Calculated properties

With r²SCAN+SOC, we obtain for a neutral vacancy on the C sublattice (V_C) in cubic MgY3C (Pm-3m, cubic) (40 atoms/cell) a N(E) within ~0.4 eV of EF of 0.933 states/eV per atom.
Calculations on Sr2AgZn (P4/mmm) with HSE06 yield a N(E) within ~0.4 eV of EF of 0.651 states/eV per atom.
With HISS, we obtain for a neutral interstitial Ar atom (Ar_i) in monoclinic MgZnGa (C2/m, monoclinic) (24 atoms/cell) a N(E) within ~0.4 eV of EF of 0.253 states/eV per atom.
Calculations on tetragonal Hf2PdAg3 (P4mm, tetragonal) with r²SCAN yield a N(E) within ~0.4 eV of EF of 0.385 states/eV per atom.
Calculations on neutral antisite Nb on the Hf sublattice (Nb_Hf) in orthorhombic HfNbN2 (Pbcm, orthorhombic) (32 atoms/cell) with r²SCAN+SOC yield a N(E) within ~0.4 eV of EF of 0.301 states/eV per atom.
With PET-OMAD-S (machine-learned potential), we obtain for tetragonal Sc4AsS3 (I4/mmm, tetragonal) a Hill-averaged shear modulus GH of 57.66 GPa, a VRH Young's modulus of 145.8 GPa, an elastic tensor component C11 of 250.7 GPa, an elastic tensor component C12 of 28.49 GPa, an elastic tensor component C13 of 29.13 GPa and an elastic tensor component C33 of 251.3 GPa.
Calculations on neutral antisite Se on the S sublattice (Se_S) in orthorhombic Y2SSe2 (Immm, orthorhombic) (35-atom cell, μi = μi(pure element)) with PET-MAD-S 1.6 (machine-learned potential) yield an energy of formation of 0.39 eV.
With optB88-vdW, we obtain for the (010) surface of SrCuBiSe3 (P21/m) (8.2 Å film) a valence band maximum below the vacuum level of 4.69 eV.
Experimentally, MgV2O4 (I41/amd) has an ordered moment of 0.7 μB (for V, neutron diffraction). With HSE06, we obtain for tetragonal MgV2O4 (I41/amd, tetragonal) (remark: not the ground state) a N(E) within ~0.4 eV of EF of 0.015 states/eV per atom and a largest single-site spin moment (m_max) of 1.677 Bohr magnetons.
With r²SCAN, we obtain for Ti-site Nb (Nb_Ti) in trigonal TiMoSi (P31m, trigonal) (sublattice concentration 1/9) a substitution energy of 0.09 eV.
With PBEsol, we obtain for tetragonal Ba2CoPtO6 (I4/mmm, tetragonal) (remark: not the ground state) a N(E) within ~0.4 eV of EF of 0.621 states/eV per atom, a spin polarization P close to the Fermi level of -66.34 % and a largest single-site spin moment (m_max) of 2.770 Bohr magnetons.
Calculations on a sheet of rhombohedral Hf2TaS3Se3 (R3, rhombohedral) (layer count 2) with HSEsol+SOC yield a calculated band gap of 0.00 eV.
Calculations on hexagonal Sr3PdAl3Ge2 (P-62m, hexagonal) with MACE-MPA-0 (machine-learned potential) yield an elastic tensor component C44 of 42.98 GPa, a highest Γ-point phonon frequency of the simulation cell of 232.7 cm⁻¹, a Poisson's ratio νH in the Hill approximation of 0.273, an isotropic aggregate VP of 4.256 km s⁻¹, a polycrystalline shear wave velocity of 2.379 km s⁻¹ and a ΘD (elastic) of 274.7 K.
With LDA, we obtain for orthorhombic Ag2SnSe3(010) surface (Cmc21, orthorhombic) (11.0 Å thick) a calculated smallest direct gap of 0.442 eV.
Calculations on cubic Cs2TlMnCl6(110) surface (Fm-3m, cubic) (11.2 Å thick) with HSE12s yield a calculated band gap of 0.00 eV.
Calculations on vanadium-site Cr (Cr_V) in orthorhombic VPd2Cu (Fmmm, orthorhombic) (sublattice concentration 1/8) with r²SCAN+rVV10 yield a N(E) within ~0.4 eV of EF of 0.665 states/eV per atom, a spin polarization P close to the Fermi level of -2.56 %, a net spin magnetization integrated over the cell of 1.011 Bohr magnetons and a largest single-site spin moment (m_max) of 3.444 Bohr magnetons.
With WC, we obtain for Ge-site Ga (Ga_Ge) (site 2 of 3) in orthorhombic Y2Pt3NiGe4 (C222, orthorhombic) (sublattice concentration 1/12) a N(E) within ~0.4 eV of EF of 0.545 states/eV per atom.
With LDA, we obtain for rhombohedral Fe4Ni3 (R3m, rhombohedral) a magnetic moment per atom of 1.71 Bohr magnetons per atom.
With MACE-MPA-0 (machine-learned potential), we obtain for tetragonal Ti2Pt2Pd (P4/mbm, tetragonal) a cell volume per atom of 16.2 A^3/atom.
Calculations on cubic ZrAu2Ga(110) surface (Fm-3m, cubic) (7.0 Å thick) with r²SCAN (remark: doubtful) yield a N(E) within ~0.2 eV of EF of 0.635 states/eV per atom.
Calculations on tetragonal PrZnSbO(101) surface (P4/nmm, tetragonal) (3.7 Å thick) with PBEsol yield a magnetic moment per atom of 0.54 Bohr magnetons per atom.
With r²SCAN-L, we obtain for the (001) surface of Y3Au2Ge4 (C2/m) (16.0 Å film) a WF of 4.07 eV.
With LDA, we obtain for a neutral vacancy on the P sublattice (V_P) (site 3 of 4) in monoclinic ordered AlP0.8Sb0.2 (Cm, monoclinic) (50 atoms/cell) (remark: doubtful) a net spin magnetization integrated over the cell of 0.222 Bohr magnetons and a largest single-site spin moment (m_max) of 0.018 Bohr magnetons.
Calculations on tetragonal MnFe3PtNi3(110) surface (P4mm, tetragonal) (3.7 Å thick) with r²SCAN (remark: doubtful) yield a spin polarization P close to the Fermi level of -59.16 %.